{"compound": "rhombohedral platinum nickel silicide Pt2NiSi3", "space_group": "R3m", "method": "PBEsol", "atomic volume [Å^3/atom]": 15.2}
{"compound": "tetragonal lanthanum yttrium silver oxide LaY3Ag4O4", "space_group": "I4mm", "system": "+1% isotropic strain within the (100) plane", "method": "PBEsol", "atomic volume [Å^3/atom]": 18.8}
{"compound": "HfPtS4", "space_group": "P-3m1", "method": "rev-vdW-DF2", "atomic volume [Å^3/atom]": 20.4}
{"compound": "hexagonal palladium selenide Pd2Se", "space_group": "P6_3/mmc", "method": "PET-MAD-S 1.6 (machine-learned potential)", "atomic volume [Å^3/atom]": 17.4}
{"compound": "rhombohedral Y3Pd2Ga7 intermetallic", "space_group": "R-3m", "method": "r2SCAN", "atomic volume [Å^3/atom]": 18.3}
{"compound": "Hg5Se4Te", "space_group": "P3m1", "method": "PBEsol", "atomic volume [Å^3/atom]": 30.2}
{"compound": "hexagonal rubidium zinc phosphide RbZnP", "space_group": "P-6m2", "method": "BEEF-vdW", "atomic volume [Å^3/atom]": 27.6}
{"compound": "orthorhombic zirconium titanium hafnium germanide Zr3TiHf2Ge4", "space_group": "Amm2", "method": "PET-MAD-S 1.6 (machine-learned potential)", "atomic volume [Å^3/atom]": 18.7}
{"compound": "cubic Cr3Fe intermetallic", "space_group": "Pm-3n", "method": "MEAM (force field)", "atomic volume [Å^3/atom]": 12.5}
{"compound": "tetragonal Au5Ag4 intermetallic", "space_group": "I4/mmm", "method": "PBEsol", "atomic volume [Å^3/atom]": 16.8}
{"compound": "orthorhombic Ta4Ga3Al intermetallic", "space_group": "Pmm2", "system": "under uniaxial strain of +1% in the [001] direction", "method": "r2SCAN", "atomic volume [Å^3/atom]": 16.3}
{"compound": "BaMgF4", "space_group": "Cmcm", "method": "r2SCAN", "atomic volume [Å^3/atom]": 14.1, "experiment": "BaMgF4 (Cmc21): volume 14.44 Å³/atom (100 K, diffraction)"}
{"compound": "monoclinic Al2Rb2As2O", "space_group": "C2/m", "method": "LAK", "atomic volume [Å^3/atom]": 24.6}
{"compound": "tetragonal WNi8 intermetallic", "space_group": "I4/mmm", "system": "under uniaxial strain of +1.2% in the [100] direction", "method": "N12", "atomic volume [Å^3/atom]": 10.9}
{"compound": "cubic nickel germanate", "space_group": "Fd-3m", "system": "under 7.5 GPa", "method": "HSE06", "atomic volume [Å^3/atom]": 9.6}
{"compound": "rhombohedral Fe4NiGa2 intermetallic", "space_group": "R-3m", "system": "-1.5% isotropic strain within the (0001) plane", "method": "PET-OMat-S (machine-learned potential)", "atomic volume [Å^3/atom]": 11.8}
{"compound": "tetragonal MnCs2F2Cl4", "space_group": "I4/mmm", "method": "PBEsol", "atomic volume [Å^3/atom]": 26.6}
{"compound": "tetragonal magnesium lithium tin sulfide MgLi2SnS4", "space_group": "P-42m", "method": "SOGGA", "atomic volume [Å^3/atom]": 21.5}
{"compound": "monoclinic CoCu4Al5 intermetallic", "space_group": "C2/m", "method": "HSE06", "atomic volume [Å^3/atom]": 13.6}
{"compound": "tetragonal Ga2Se2Te", "space_group": "I4_1md", "system": "-0.5% isotropic strain within the (100) plane", "method": "PBEsol", "atomic volume [Å^3/atom]": 28.1, "experiment": "unstrained Ga2Se2Te (I41md): volume 28.26 Å³/atom (diffraction)"}
{"compound": "WTa4C5", "space_group": "R3m", "method": "PET-OMAD-S (machine-learned potential)", "remark": "doubtful: it relaxed to a cell whose proportions differ from the given one's by over 8%", "atomic volume [Å^3/atom]": 12.6}
{"compound": "2H beta-gallium selenide", "system": "under uniaxial strain of +0.5% in the [0001] direction", "method": "r2SCAN+D3(BJ)", "atomic volume [Å^3/atom]": 24.6, "experiment": "unstrained GaSe (P63/mmc): volume 24.13 Å³/atom (diffraction)"}
{"compound": "rhombohedral ScZr2Rh4Zn intermetallic", "space_group": "R-3m", "method": "PET-MAD-S 1.6 (machine-learned potential)", "atomic volume [Å^3/atom]": 16.2}
{"compound": "orthorhombic Mg5STe4", "space_group": "Imm2", "method": "r2SCAN", "atomic volume [Å^3/atom]": 31.1}
{"compound": "triclinic C16H11N3", "space_group": "P-1", "system": "under 1 GPa", "method": "r2SCAN+D3(BJ)", "atomic volume [Å^3/atom]": 8.9, "experiment": "C16H11N3 (P-1) at ambient pressure: volume 9.89 Å³/atom (293 K, diffraction)"}
{"compound": "triclinic C12H8N2Te4", "space_group": "P-1", "system": "+2% isotropic strain within the (001) plane", "method": "r2SCAN+rVV10", "atomic volume [Å^3/atom]": 13.1}
{"compound": "rhombohedral calcium zirconium nitride CaZrN2", "space_group": "R-3m", "method": "HISS", "atomic volume [Å^3/atom]": 13.1}
{"compound": "tetragonal UCd intermetallic", "space_group": "P4/mmm", "method": "HSE06", "remark": "doubtful: it relaxed to a cell whose proportions differ from the given one's by over 8%", "atomic volume [Å^3/atom]": 23.1}
{"compound": "LaInMgTeSe2", "space_group": "Pm", "method": "PBEsol", "atomic volume [Å^3/atom]": 31.8}
{"compound": "monoclinic Ga3B2As4Sb", "space_group": "Cm", "method": "PBEsol", "atomic volume [Å^3/atom]": 19.7}
{"compound": "rhombohedral sodium rhenium fluoride NaReF6", "space_group": "R-3m", "method": "PBEsol", "atomic volume [Å^3/atom]": 13.8}
{"compound": "triclinic Si2SO3", "space_group": "P1", "system": "P1 atomic arrangement with 42% mixed pairs", "method": "SevenNet-l3i5 (machine-learned potential)", "atomic volume [Å^3/atom]": 17.2}